BaPdZn3 [Pm-3m], at 2 GPa | HSE06 | atomic volume 23.1 Å³/atom
manganese platinum selenide (MnPtSe4) [C2/m, #12] | r2SCAN+rVV10 | a 12.63 Å | lattice constant b 3.671 Å | cell length c 6.317 Å | density 7.386 g cm⁻³ | mean nearest-neighbour (NN) spacing 2.507 Å | conventional-cell β 119.7 degrees
calcium bismuth tantalum oxide (Ca2BiTaO6) [Fm-3m, #225] | r2SCAN | ΔH_f -2.51 eV atom⁻¹
C8H4Cr2O8P2 [Cmce] | LDA+U | atomic volume 12.0 Å³/atom [experimental value: volume 14.39 Å³/atom (123 K, diffraction)]
delafossite ScCuO2 [R-3m], +4.5% biaxial strain in the (11-20) plane | HSE06 | calculated minimum direct band gap 3.751 eV | E_strained − E_unstrained 49.66 meV per atom | mean in-plane stress (negative in compression) 13.23 GPa [experimental value: unstrained ScCuO2 (3-layer polytype, R-3m): optical gap 3.88 eV (powder, UV-vis absorption spectra)]
lead cadmium telluride (PbCd2Te3) [C2/c, #15] | r2SCAN | ΔH_f -0.43 eV atom⁻¹
Ti2N2O [Cmc21] | SevenNet-l3i5+D3(BJ) (machine-learned potential) | ΔH_f -1.81 eV atom⁻¹
chromium tin sulfide (Cr4SnS8) [F-43m, #216], collinear uudd ordering | LDA | net magnetic moment μ 0.00 μB per atom
CaNiSn [P4/nmm] | LDA | atomic volume 21.0 Å³/atom
cadmium aluminum hafnium oxide (CdAl2HfO6) [P-6m2, #187] | mBEEF | DOS within ~0.2 eV of E_F 0.086 states/eV per atom
C14H12O8S4 [P-1], +3.6% uniaxial strain along [100] | HSE06+D3(BJ) | calculated minimum direct band gap 1.697 eV
Ga3SbAs4 [P3m1, #156], in the Ga3AlAs4 lattice | r2SCAN | DOS within ~0.2 eV of E_F 0.308 states/eV per atom